orthorhombic Mn$_{2}$Fe$_{3}$Ni$_{7}$ [Fmmm], (001) in-plane biaxial strain of +1%, no out-of-plane cell relaxation by DFT (LDA) → average DOS within approximately ±0.4 eV of the Fermi level 1.245 states/eV per atom, spin polarization near the Fermi level -2.63 %, maximum site-projected spin moment 2.547 μB
inverse Heusler Mn$_{2}$CoGe [F-43m], ε_[001] = -0.5%, uniaxial by DFT-PBEsol (remark: doubtful) → atomic volume 11.3 Å³ per atom
tetragonal In$_{2}$AlP$_{3}$ [I-4m2] by PBEsol+D3 → reciprocal of the direction-averaged inverse hole effective mass 0.188 m_e
Ca2NH [P-3m1], -3% uniaxial strain along [0001], other dimensions held by DFT-PBEsol → lowest optical phonon frequency at Γ (imaginary shown as negative) 187.2 cm-1, mean high-frequency relative permittivity 5.776
trigonal HfZrS$_{2}$Se$_{2}$ [P3m1], +2.4% equibiaxial strain in (0001) by r²SCANh → computed minimum direct band gap 1.856 eV
monoclinic HfSn$_{3}$S$_{3}$Se$_{5}$ [Pm], (001) in-plane biaxial strain of -2.25%, no out-of-plane cell relaxation by SevenNet-0+D3(BJ) (machine-learned potential) → ΔE vs. the undeformed cell 9.848 meV atom⁻¹, mean in-plane stress σ$_{∥}$ (positive = tensile) -3.068 GPa
monoclinic SnWTe$_{4}$ [P2/m] by rev-vdW-DF2 (remark: without LO-TO splitting) → maximum zone-center phonon frequency (no LO-TO splitting) 169 cm-1
cubic perovskite strontium hafnate, ε_[110] = +0.8%, uniaxial by HSE06@PBE → computed E$_{gap}$ 5.46 eV [measured: unstrained SrHfO3 (cubic perovskite, Pm-3m): band gap 6.1 eV]
orthorhombic copper indium sulfide [Pmn2$_{1}$] by AM05 (remark: doubtful: it includes the strain energy of another functional's geometry) → enthalpy of formation -0.38 eV/atom [measured: CuInS2 (I-42d): formation enthalpy -222 kJ/mol (give or take 0.034, from 902 to 1,110 K, by Knudsen-cell mass spectrometry)]
trigonal CdZnO$_{2}$ [P3m1], -2.4% equibiaxial strain in (0001) by DFT-PBE (remark: without LO-TO splitting) → maximum zone-center phonon frequency (no LO-TO splitting) 541 cm-1
tetragonal Be$_{12}$Ni [I4/mmm] by DFT-r2SCAN → atomic volume 8.2 Å³ per atom
rhombohedral Mg$_{2}$GeSiO$_{6}$ [R3] by DFT-PBEsol → computed minimum direct band gap 4.799 eV
trigonal GeSi$_{3}$O$_{8}$ [P3], -1.2% equibiaxial strain in (0001) by DFT-PBEsol → lattice parameter a 5.022 Å, lattice parameter c 8.779 Å, mass density 2.467 g/cc, average distance from each atom to its closest neighbor 1.626 Å, distance from germanium to the closest atom in its first coordination shell 1.719 Å, longest Ge–neighbour distance in the first coordination sphere 1.737 Å
cubic sodium thioantimonate [I-43m] by r²SCAN+D3(BJ) → atomic volume 22.2 Å³ per atom [measured: Na3SbS4 (P-421c): volume 23.39 Å³/atom (diffraction)]
rhombohedral Bi$_{4}$S$_{3}$Te$_{3}$ [R3m], (0001) in-plane biaxial strain of +1%, no out-of-plane cell relaxation by PBE+D3(BJ) → average electron effective mass 0.25 m_e
VZnAs [C2] by DFT-PBEsol → first-shell ⟨d⟩ at the Zn site 2.756 Å
rhombohedral PbSc$_{2}$B$_{2}$O$_{7}$ [R32], ε_[0001] = +2%, uniaxial by DFT-r2SCAN → ΔE vs. the undeformed cell 1.308 meV atom⁻¹, longitudinal stress in uniaxial tension (+) or compression (−) 1.370 GPa
orthorhombic SiSn [Pmma], ε_[010] = -3%, uniaxial by DFT-r2SCAN → atomic volume 26.6 Å³ per atom
monoclinic Pb$_{2}$P$_{2}$S$_{7}$ [C2] by HSE06@PBE → computed minimum direct band gap 2.758 eV
Zn2GeSiN4 [Pc], +0.5% biaxial strain in the (100) plane by PET-OMat-S (machine-learned potential) → atomic volume 11.2 Å³ per atom
SrAl2PbO6 [Imm2] by DFT-PBE → mass density 6.654 g/cc, average distance from each atom to its closest neighbor 1.994 Å, lattice parameter a 5.470 Å, b-axis length 7.648 Å, lattice parameter c 5.307 Å, average distance from the Pb site to its 5 nearest neighbors 2.242 Å
orthorhombic In$_{3}$As$_{2}$Sb [Imm2], ε_[100] = -2%, uniaxial by DFT-PBE → ΔE vs. the undeformed cell 2.557 meV atom⁻¹, longitudinal stress in uniaxial tension (+) or compression (−) -1.291 GPa
A-type lutetium oxide by SevenNet-l3i5 (machine-learned potential) → atomic volume 12.7 Å³ per atom [measured: Lu2O3 (I213): volume 14.02 Å³/atom (diffraction)]
orthorhombic SnSi$_{3}$Ge$_{4}$ [Amm2], under +3.6% shear between [100] and [001] by DFT-PBE → ΔE vs. the undeformed cell 5.023 meV atom⁻¹, σ$_{shear}$ 1.870 GPa
zinc-blende CdS [F-43m] by DFT (LDA) → atomic volume 24.1 Å³ per atom [measured: volume 24.81 Å³/atom (diffraction)]
hexagonal ZrCr$_{3}$B$_{2}$ [P6/mmm] by PET-OMat-S (machine-learned potential) (remark: without LO-TO splitting) → maximum zone-center phonon frequency (no LO-TO splitting) 722 cm-1
trigonal LiCuO$_{2}$ [P3m1], under +3.6% shear between [11-20] and [0001] by PET-OMat-S (machine-learned potential) → ΔE vs. the undeformed cell 0.449 meV atom⁻¹, σ$_{shear}$ 0.532 GPa
monoclinic GeSn$_{2}$N$_{4}$ [Pm] by DFT-PBEsol → computed minimum direct band gap 0.480 eV
monoclinic YSc$_{3}$InN$_{5}$ [Cm] by DFT-PBEsol → enthalpy of formation -1.56 eV/atom
rhombohedral Au$_{5}$Ga [R32] by DFT-r2SCAN (remark: doubtful: it includes the strain energy of another functional's geometry) → enthalpy of formation -0.03 eV/atom
rhombohedral thallium arsenic selenide [R3m], -1% equibiaxial strain in (10-10) by DFT-PBE (remark: without LO-TO splitting) → maximum zone-center phonon frequency (no LO-TO splitting) 231 cm-1
tetragonal PbSn$_{4}$S$_{5}$ [I4/mmm], -1.5% equibiaxial strain in (001) by PET-OMAD-S (machine-learned potential) → ΔE vs. the undeformed cell 5.723 meV atom⁻¹, mean in-plane stress σ$_{∥}$ (positive = tensile) -2.639 GPa